Simulation summary

With DFT-LDA, we obtain for MgCu2O3 [P4mm] a cell volume per atom of 11 Å³ per atom. Measurements on MgCu2O3 (Pmmn) find a volume of 9.94 Å³/atom (diffraction).
With PBEsol+D3, we obtain for K5ClBr4 [I4/mmm] a CBM effective mass of 0.39 m0.
With HSE06@PBE, we obtain for GeSiN2O [Cm, monoclinic] (under uniaxial strain of -3% in the [100] direction, other dimensions fixed) a theoretical E_g^dir of 5.079 eV.
Calculations on HfCrFe2 [P4/mmm, tetragonal] ([001] axis strained uniaxially by -3.6%) with r2SCAN meta-GGA yield a minimum optical phonon frequency ω_min at the Γ point (imaginary modes negative) of 114.8 cm-1.
Calculations on bcc Fe [Im-3m] with DFT (PBEsol) yield a theoretical density of 8.589 g/cc, a mean distance to the closest neighbouring atom of 2.412 Å, an a-axis lattice constant of 2.785 Å and an average Fe-site bond length (8 nearest neighbors) of 2.412 Å. In experiments on it, the density is 7.87 g/cm³ (α, bcc, 298 K) and a = 2.866 Å (bcc, 293 K, high-purity iron).
With DFT (PBE), we obtain for indium monobismuthide [Immm, orthorhombic] ([100] axis strained uniaxially by -0.5%) a DOS within ~0.2 eV of E_F of 0.442 states/eV per atom and an average Fermi velocity of 11.62 10⁵ m/s.
Calculations on Ba3C [P63/mcm] with MACE-MPA-0 (machine-learned potential) yield a formation enthalpy of 0.4 eV per atom.
With DFT (PBEsol), we obtain for copper aluminium ditelluride [P3m1, trigonal] a cell volume per atom of 27 Å³ per atom.